{"compound": "famatinite Cu₃SbS₄", "space_group": "I4̄2m", "measured": "volume 19.49 Å³/atom (diffraction)", "method": "hybrid DFT (HSE06)", "volume per atom [Å³ per atom]": 19.7}
{"compound": "rhombohedral Ga₅In₂As₄Sb₃", "space_group": "R3m", "method": "SOGGA11", "volume per atom [Å³ per atom]": 27.1}
{"compound": "orthorhombic WGeSi", "space_group": "Fdd2", "method": "PET-OMAD-S (machine-learned potential)", "volume per atom [Å³ per atom]": 14.1}
{"compound": "rhombohedral ScInS₂", "space_group": "R3̄m", "method": "MS-PBEl", "volume per atom [Å³ per atom]": 23.3}
{"compound": "cubic HfNb₃C₄", "space_group": "Pm3̄m", "method": "DFT (PBEsol)", "volume per atom [Å³ per atom]": 11.3}
{"compound": "ZnTe", "space_group": "P-3m1", "measured": "ZnTe (F-43m): volume 28.22 Å³/atom (diffraction)", "method": "MACE-MPA-0+D3(BJ) (machine-learned potential)", "volume per atom [Å³ per atom]": 28.8}
{"compound": "GaAlB2N4", "space_group": "Pm", "system": "-3% biaxial strain in the (010) plane", "method": "hybrid DFT (HSE06)", "volume per atom [Å³ per atom]": 7.8}
{"compound": "orthorhombic Na₃H₂F", "space_group": "Immm", "method": "r2SCAN+SOC", "volume per atom [Å³ per atom]": 13.1}
{"compound": "trigonal Sb₂AlP₂As", "space_group": "P3̄m1", "method": "optB86b-vdW", "volume per atom [Å³ per atom]": 21.0}
{"compound": "Ba2Y2Li3Ag", "space_group": "I4mm", "method": "DFT (r2SCAN)", "volume per atom [Å³ per atom]": 31.4}
{"compound": "trigonal Pt₇Ni₂", "space_group": "P3̄1m", "method": "DFT (PBEsol)", "volume per atom [Å³ per atom]": 14.2}
{"compound": "rhombohedral AgTaCl₆", "space_group": "R3̄", "method": "DFT (PBEsol)", "volume per atom [Å³ per atom]": 24.1}
{"compound": "hexagonal HfTi₂S₃", "space_group": "P6̄2c", "method": "DFT (PBEsol)", "volume per atom [Å³ per atom]": 15.2}
{"compound": "Cu3TaSeS2Te", "space_group": "Cm", "method": "DFT (PBEsol)", "volume per atom [Å³ per atom]": 21.7}
{"compound": "Ca2AgPtIn4", "space_group": "Amm2", "method": "hybrid DFT (HSE06)", "volume per atom [Å³ per atom]": 23.5}
{"compound": "La2AgSi", "space_group": "Fm-3m", "method": "r2SCAN+D3(BJ)", "volume per atom [Å³ per atom]": 26.1}
{"compound": "trigonal GeSi₂", "space_group": "P3̄m1", "system": "+1.5% biaxial strain in the (0001) plane", "method": "PET-OMat-S (machine-learned potential)", "volume per atom [Å³ per atom]": 21.9}
{"compound": "monoclinic MoIrCuAl₃", "space_group": "P2/m", "method": "DFT (PBEsol)", "volume per atom [Å³ per atom]": 16.9}
{"compound": "hexagonal CrAl₅", "space_group": "P6₃22", "method": "DFT (r2SCAN)", "volume per atom [Å³ per atom]": 14.3}
{"compound": "tetragonal GaBAs₂", "space_group": "P4̄m2", "system": "at 6 GPa", "method": "AM05", "volume per atom [Å³ per atom]": 16.9}
{"compound": "orthorhombic MgRuGa", "space_group": "Pmmm", "system": "+2.4% biaxial strain in the (100) plane", "method": "r2SCAN+rVV10", "volume per atom [Å³ per atom]": 18.4}
{"compound": "trigonal ordered Ga₀.₂₅Al₀.₇₅As₀.₂₅P₀.₇₅", "space_group": "P3m1", "method": "optB88-vdW", "volume per atom [Å³ per atom]": 21.4}
{"compound": "tetragonal MgPtPd₂", "space_group": "P4/mmm", "method": "DFT (PBEsol)", "volume per atom [Å³ per atom]": 14.9}
{"compound": "tetragonal Mg₂ZrLi", "space_group": "P4/mmm", "method": "DFT (LDA)", "volume per atom [Å³ per atom]": 19.9}